- Zn6S3Se2Te (#115): r²SCAN average volume per atom 22.0 Å³/atom
- Bi2Sb2SSeTe4 (#8): r²SCAN+D3(BJ) average volume per atom 31.2 Å³/atom
- cubic diamond (C), uniaxially strained by -1.2% along [111]: r²SCAN+D4 average volume per atom 5.6 Å³/atom; vs measured: unstrained C (Fd-3m): volume 5.67 Å³/atom (diffraction)
- BeZn3S4 (beryllium zinc sulfide) (#38): PBEsol average volume per atom 17.9 Å³/atom
- Ni-Li compound Ni5Li (#123): PBEsol average volume per atom 10.7 Å³/atom
- Ba-Ca-Al compound Ba2CaAl (#99): PBEsol+D3(BJ) average volume per atom 37.5 Å³/atom
- LiAgRuH6 (P-6m2): r²SCAN average volume per atom 10.3 Å³/atom
- Sr3N2 (C2/m): r²SCAN average volume per atom 21.3 Å³/atom
- AlB2-type YSi2, uniaxially strained by +2.4% along [1-100]: LDA average volume per atom 18.1 Å³/atom; vs measured: unstrained YSi2 (P6/mmm): volume 17.71 Å³/atom (diffraction)
- CSi4 (#119): PBEsol average volume per atom 15.6 Å³/atom
- La-Ni-Ag compound La3NiAg2 (#123): r²SCAN average volume per atom 25.7 Å³/atom
- ScGeSb (#129): PBEsol average volume per atom 20.8 Å³/atom
- Mn3PdPt2Ni6 (C2/m): SOGGA average volume per atom 11.9 Å³/atom
- Al4PAs2Sb (P-4m2): r²SCAN average volume per atom 23.8 Å³/atom
- Ni-Cu-In compound NiCu2In (#123): r²SCAN+rVV10 average volume per atom 13.2 Å³/atom
- InSnRbBr4Cl2 (#5): PBEsol average volume per atom 36.5 Å³/atom